## SnW2O8 [P2/c]
DD-RSH-CAM with spin-orbit coupling results
calculated energy by which the lowest direct gap exceeds the band gap with the DD-RSH-CAM functional: 0.08 eV

## Cd4TeSe3 [P-43m]
derived from AMSET without the carriers' screening of phonons (r2SCAN's bands fitted to HSE06's, with spin-orbit coupling), and from the phonons' Boltzmann equation (r2SCAN+rVV10) results
maximum n-type thermoelectric figure of merit at 600 K (κL scaled from 300 K): 0.136

## Sr3Al2O6 [R-3c]
DFT (r2SCAN) results
total magnetic moment per atom: 0.00 μB/atom

## RuSbO4 [I41md], gap: own, wavelength: 248, period: 100, width: 30, height: 150
r2SCAN, with independent particles results
film refractive index at 248 nm: 2.35
extinction coefficient k of the film at 248 nm: 0.68

## CaAu6Bi2 (01-11) [P3m1]
r2SCAN+rVV10 results
surface formation energy: 0.96 J/m2

## LiZrSb [P4/nmm]
r2SCAN+D4 results
E_f: -0.75 eV per atom

## Mg2GeO4 [Pnma]
r2SCAN+U results
a-axis lattice thermal conductivity κ_lat at room temperature (r2SCAN+U, phonon BTE): 5.31 W m⁻¹ K⁻¹
b-axis κL at room temperature from the phonon BTE with r2SCAN+U: 9.03 W m⁻¹ K⁻¹
lattice thermal conductivity along the c axis at room temperature (BTE, r2SCAN+U): 9.83 W m⁻¹ K⁻¹
maximum directional κL at room temperature from the r2SCAN+U phonon Boltzmann transport equation: 9.83 W m⁻¹ K⁻¹
Λ50 (r2SCAN+U phonon BTE, 300 K): 34.3 nm
r2SCAN+U BTE mean phonon thermal conductivity at room temperature neglecting phonon-isotope scattering: 8.28 W m⁻¹ K⁻¹

## CaThN2 [R-3m]
r2SCANh results
calculated band gap: 2.25 eV

## YAP (YAlO3)
DFT (r2SCAN) results
V/N: 10.2 Å³ per atom
measured: YAlO3 (P63/mmc): volume = 12.34 Å³/atom (diffraction)

## Ni4Si [I4/m]
DFT (r2SCAN) results
remark: the magnetic order is undecided
total magnetic moment per atom: 0.00 μB/atom

## Mg4Fe3GaO4(BO3)4 [Pm]
r2SCAN+U results
total magnetic moment per atom: 0.00 μB/atom

## MgCd4TeS4 [I-4], wavelength: 670, thickness: 2500, diameter: 30, bias: 5, gap: HSE06, bands: semilocal
HSE06, with r2SCAN's spin-orbit correction results
calculated photodiode band gap: 2.19 eV